Computed values

Q: What does CHGNet 0.3.0 (machine-learned potential) give for Cu3Au-type Mn3Ge (uniaxial strain ε = +2.4% along [001])?
A: The min. optical phonon freq. at Γ (imag. as negative) is -41.03 cm^-1.

Q: What does PET-OMAD-S (machine-learned potential) give for CaAl2Cu4 (I4/mmm)?
A: The min. optical phonon freq. at Γ (imag. as negative) is 94.16 cm^-1.

Task: estimate the DFT (LDA) result for GeSnS3Te (P3m1).
Answer: DOS near EF (about ±0.2 eV) 0.312 states/eV per atom

Experimentally, GeO2 (P42/mnm) has a band gap of 4.68 eV (rutile, 10 K, optical absorption).
Task: estimate the TASK result for rutile GeO2 (P42/mnm).
Answer: calculated Eg 3.1 eV

Q: What does HSE12s give for Cs2AlVTe4 (C2)?
A: The cell volume per atom is 43 Å3/atom.

Q: What does optB88-vdW give for ZrTaSi (P4/nmm)?
A: The DOS near EF (about ±0.2 eV) is 0.454 states/eV per atom.

Task: estimate the DFT (PBEsol) result for Cd6S2SeTe3 (P3m1) (remark: without LO-TO splitting).
Answer: highest Γ-point phonon frequency 274 cm^-1

Task: estimate the OFR2 result for Zr2Ir (I4/mcm) (+1.5% shear strain between [100] and [001]).
Answer: DOS near EF (about ±0.2 eV) 1.125 states/eV per atom, strain energy 0.517 meV atom⁻¹ and tangential stress 0.550 GPa